CsBrF2 (Pnnm), at 6 GPa by WC -> calculated minimum direct band gap 3.369 eV
intermetallic TaRhSn (F-43m) by QSGW -> calculated minimum direct band gap 2.044 eV
aluminium selenide (Al2Se3) (Cc), (001) biaxial strain, ε = -2% by DFT (PBEsol) -> calculated minimum direct band gap 1.875 eV; vs experiment: unstrained Al2Se3 (Cc): band gap = 3.1 eV
rhombohedral perovskite lanthanum aluminum oxide, +2.4% [1-100] uniaxial strain, lateral dimensions fixed by hybrid DFT (HSE06) -> calculated minimum direct band gap 5.179 eV; vs experiment: unstrained LaAlO3 (perovskite, R-3c): band gap = 5.6 eV
KAlPH (P63mc), using the RbAlPH cell parameters by hybrid DFT (HSE06) -> calculated minimum direct band gap 3.605 eV
BaSiO3 (R-3m), +1.2% biaxial strain in the (11-20) plane by GLLB-SC -> calculated minimum direct band gap 6.757 eV
B4 magnesium sulphide, starting prototype: wurtzite by TASK -> calculated minimum direct band gap 6.004 eV
cesium potassium silver phosphide Cs3KAg2P2 (Pm) by DSH+SOC -> calculated minimum direct band gap 2.045 eV
2H-molybdenum(IV) telluride (P63/mmc) by GW (G₀W₀@PBEsol) -> calculated minimum direct band gap 1.275 eV; vs experiment: smallest direct gap = 1.03 eV (room-temperature photoluminescence)
rubidium thallium rhodium fluoride Rb2TlRhF6 (Fm-3m) by B1WC -> calculated minimum direct band gap 4.044 eV
yttrium scandium gallium nitride YSc2Ga3N6 (P-3m1), using the YSc2Al3N6 cell parameters by hybrid DFT (HSE06) -> calculated minimum direct band gap 1.713 eV
half-Heusler NbRuSb, (001) biaxial strain, ε = -3.6% by hybrid DFT (HSE06) -> calculated minimum direct band gap 2.064 eV